PBEsol run on orthorhombic ordered Hf0.75Zr0.25 [Pmm2], (010) biaxial strain, ε = +1.2% finished: lowest optical phonon frequency at Γ (imaginary shown as negative) = 62.18 cm-1
r2SCAN+D3(BJ) run on orthorhombic AgF2, (001) biaxial strain, ε = +1% finished: volume = 13.7 Å³/atom [experimental value: unstrained AgF2 (Pbca): volume 13.80 Å³/atom (diffraction)]